{"compound": "ZrSnO₄", "space_group": "C2/c", "method": "GGA-PBEsol", "ε_s": 23.3}
{"compound": "Ba₃Sr₃SSe₃Te₂", "space_group": "Cm", "method": "r2SCAN meta-GGA", "ε_s": 12.1}
{"compound": "Si2N2O", "space_group": "Cc", "method": "GGA-PBEsol", "ε_s": 6.8, "experimental value": "Si2N2O (Cmc21): static permittivity = 6.17 (dielectric measurement at 1 MHz)"}
{"compound": "Zn₄SSe₂Te", "space_group": "I4̄2m", "system": "-3% uniaxial strain along [001], other dimensions held", "method": "GGA-PBEsol", "ε_s": 10.2}